Simulation summary

tetragonal WZrK<sub>2</sub>O<sub>6</sub> (#123), at 6 GPa / DFT (PBEsol) / density of states within about 0.2 eV of the Fermi energy 0.101 states/eV per atom
orthorhombic GaIn<sub>3</sub>Ag<sub>3</sub>Au (#38) / PW91 / density of states within about 0.2 eV of the Fermi energy 0.322 states/eV per atom
fluorite-type CoSi2 (Fm-3m) / LAK / density of states within about 0.2 eV of the Fermi energy 0.327 states/eV per atom / mean magnitude of the group velocity on the Fermi surface 7.754 10⁵ m/s
orthorhombic TaTiSi<sub>4</sub> (#22), +2% biaxial strain in the (010) plane / DFT (LDA) / density of states within about 0.2 eV of the Fermi energy 0.271 states/eV per atom / E(ε) − E(0) 16.69 meV per atom / mean in-plane stress (negative in compression) 9.311 GPa
BC8 germanium / GFN1-xTB (tight binding) / density of states within about 0.2 eV of the Fermi energy 0.168 states/eV per atom / E − E<sub>lonsdaleite</sub> 129.8 meV per atom
δ-SnAu / RPBE / density of states within about 0.2 eV of the Fermi energy 0.344 states/eV per atom / mean magnitude of the group velocity on the Fermi surface 11.19 10⁵ m/s
tetragonal InH<sub>2</sub>F (#123), +1.5% uniaxial strain along [001] / optB86b-vdW / density of states within about 0.2 eV of the Fermi energy 0.068 states/eV per atom
cubic SnInNi<sub>2</sub> (#225), +2% biaxial strain in the (001) plane / vdW-DF-cx / density of states within about 0.2 eV of the Fermi energy 0.326 states/eV per atom / mean magnitude of the group velocity on the Fermi surface 7.883 10⁵ m/s / E(ε) − E(0) 4.890 meV per atom / mean in-plane stress (negative in compression) 2.464 GPa
fcc niobium / DFT (r2SCAN) / density of states within about 0.2 eV of the Fermi energy 1.350 states/eV per atom / mean magnitude of the group velocity on the Fermi surface 5.353 10⁵ m/s
alpha-Zr (P63/mmc), +0.5% uniaxial strain along [0001] / DFT (PBE) / density of states within about 0.2 eV of the Fermi energy 1.038 states/eV per atom / mean magnitude of the group velocity on the Fermi surface 2.853 10⁵ m/s / E(ε) − E(0) 0.150 meV per atom / uniaxial stress (tension positive) 0.576 GPa
tetragonal Fe<sub>3</sub>Pt (#123) / rSCAN / density of states within about 0.2 eV of the Fermi energy 0.679 states/eV per atom / spin polarisation near the Fermi level -65.04 % / largest on-site spin moment 3.048 μ_B; vs experiment: Fe3Pt (Pm-3m): ordered moment 2.7 μB (for Fe)
Ti3Pd3GeSi2 (P-62m), at 12 GPa / DFT (LDA) / density of states within about 0.2 eV of the Fermi energy 0.509 states/eV per atom
tetragonal PtRuMn<sub>6</sub>O<sub>2</sub> (#123) / DFT (PBEsol) / density of states within about 0.2 eV of the Fermi energy 0.957 states/eV per atom / spin polarisation near the Fermi level 19.61 % / largest on-site spin moment 3.215 μ_B
orthorhombic VTa<sub>2</sub>C<sub>3</sub> (#71) / DFT (LDA) / density of states within about 0.2 eV of the Fermi energy 0.441 states/eV per atom
orthorhombic TaCrS<sub>4</sub> (#65) / DFT (PBE) / density of states within about 0.2 eV of the Fermi energy 0.382 states/eV per atom / spin polarisation near the Fermi level 49.26 % / largest on-site spin moment 2.308 μ_B
Sn3CGe2 (I-4m2) / DFT (PBEsol) / density of states within about 0.2 eV of the Fermi energy 0.186 states/eV per atom
MoReS2Se2 (P-6m2), +1% uniaxial strain along [1-100] / PBE+D3(BJ)+SOC / density of states within about 0.2 eV of the Fermi energy 0.434 states/eV per atom / E(ε) − E(0) 1.020 meV per atom / uniaxial stress (tension positive) 1.603 GPa
monoclinic AgAu (#6), +2.25% shear strain between [010] and [001] / DFT (PBEsol) / density of states within about 0.2 eV of the Fermi energy 0.258 states/eV per atom / E(ε) − E(0) 0.702 meV per atom / σ<sub>shear</sub> 0.578 GPa
TiMoAlC (P-3m1), at 2 GPa / DFT (r2SCAN) / density of states within about 0.2 eV of the Fermi energy 0.292 states/eV per atom
orthorhombic VHfN<sub>2</sub> (#44) / revPBE / density of states within about 0.2 eV of the Fermi energy 0.392 states/eV per atom / mean magnitude of the group velocity on the Fermi surface 1.959 10⁵ m/s / spin polarisation near the Fermi level -33.69 % / largest on-site spin moment 0.572 μ_B
NiAs-type NiBi / DFT (PBEsol) / density of states within about 0.2 eV of the Fermi energy 0.631 states/eV per atom
L12 Ni<sub>3</sub>Fe (#221), +1% uniaxial strain along [111] / DFT (PBE) / density of states within about 0.2 eV of the Fermi energy 0.768 states/eV per atom / mean magnitude of the group velocity on the Fermi surface 3.129 10⁵ m/s / spin polarisation near the Fermi level -60.92 % / largest on-site spin moment 2.905 μ_B / E(ε) − E(0) 0.979 meV per atom / uniaxial stress (tension positive) 3.027 GPa; vs experiment: unstrained Ni3Fe (Cu3Au type, Pm-3m): ordered moment 2.97 μB (for Fe, ordered, neutron diffraction)
W3Ni (Pm-3m) / DFT (PBEsol) / density of states within about 0.2 eV of the Fermi energy 0.768 states/eV per atom / mean magnitude of the group velocity on the Fermi surface 5.436 10⁵ m/s / C44 162.7 GPa
monoclinic Ni<sub>3</sub>FeB<sub>4</sub> (#8) / DFT (PBEsol) / density of states within about 0.2 eV of the Fermi energy 0.387 states/eV per atom / spin polarisation near the Fermi level 19.65 % / largest on-site spin moment 0.434 μ_B
rhombohedral TiTaCN (#160) / WC / density of states within about 0.2 eV of the Fermi energy 0.328 states/eV per atom / mean magnitude of the group velocity on the Fermi surface 6.791 10⁵ m/s
rhombohedral Sn<sub>2</sub>CGe (#160), +1.5% biaxial strain in the (0001) plane / revPBE / density of states within about 0.2 eV of the Fermi energy 0.167 states/eV per atom
monoclinic TiTaGeSi<sub>3</sub> (#5), on the lattice of HfTiGeSi3 / DFT (PBE) / density of states within about 0.2 eV of the Fermi energy 0.306 states/eV per atom
L12 NiPt3 (Pm-3m) / DFT (PBEsol) / density of states within about 0.2 eV of the Fermi energy 1.585 states/eV per atom / mean magnitude of the group velocity on the Fermi surface 3.148 10⁵ m/s / spin polarisation near the Fermi level -39.91 % / polycrystalline shear modulus in the Voigt-Reuss-Hill approximation 97.65 GPa / Hill-averaged Young's modulus 261.6 GPa / C11 366.8 GPa
trigonal Al<sub>2</sub>Hf<sub>4</sub>CN (#164) / DFT (PBE) / density of states within about 0.2 eV of the Fermi energy 0.350 states/eV per atom
monoclinic Au<sub>3</sub>Pd<sub>2</sub>Ir (#12), -1.6% biaxial strain in the (100) plane / BLYP / density of states within about 0.2 eV of the Fermi energy 0.950 states/eV per atom / mean in-plane stress (negative in compression) -2.694 GPa
tetragonal Al<sub>2</sub>AgCo (#123) / DFT (LDA) / density of states within about 0.2 eV of the Fermi energy 0.465 states/eV per atom / mean magnitude of the group velocity on the Fermi surface 4.923 10⁵ m/s / spin polarisation near the Fermi level -5.73 % / largest on-site spin moment 0.379 μ_B
orthorhombic MoWTa (#42), +0.8% biaxial strain in the (001) plane / DFT (PBEsol) / density of states within about 0.2 eV of the Fermi energy 0.470 states/eV per atom / mean magnitude of the group velocity on the Fermi surface 7.772 10⁵ m/s